DFT results

formula & symmetry & system & functional & result & experiment \\
\hline
Cr2VNb2N5 & P1 & Cm order & r2SCAN & volume per atom 9.8 Å³/atom & - \\
KScS2 & P63/mmc & - & LDA & elastic Debye temperature θ$_D$ 423.4 K & - \\
higher manganese silicide Mn$_4$Si$_7$ & - & -1.6% uniaxial strain parallel to [001] & PBEsol & volume per atom 11.5 Å³/atom & unstrained Mn4Si7 (P-4c2): volume = 12.12 Å³/atom (diffraction) \\
Ta7Mo & R-3m & +1.2% uniaxial strain along [1-100] & PBEsol & volume per atom 17.4 Å³/atom & - \\